Simulation summary

AlAs₂Ga₂Sb (Cm) by GGA-PBE -> shortest distance from Al to its first shell of neighbours 2.481 Å, longest distance from Al to its first shell of neighbours 2.683 Å
Fe-Ni compound FeNi₄ (C2/m), -0.8% uniaxial strain along [100] by CHGNet 0.3.0 (machine-learned potential) -> energy relative to the unstrained cell 0.366 meV/atom, uniaxial stress, positive in tension -1.346 GPa
Ge3Si3N8 (C2), -1% uniaxial strain along [001] by HSE06@PBE -> calculated smallest direct gap 4.612 eV
1T-hafnium(IV) selenide by GW (G0W0 from PBE) -> calculated band gap 1.03 eV [measured: band gap 1.31 eV (20 K, transmittance and thermoreflectance)]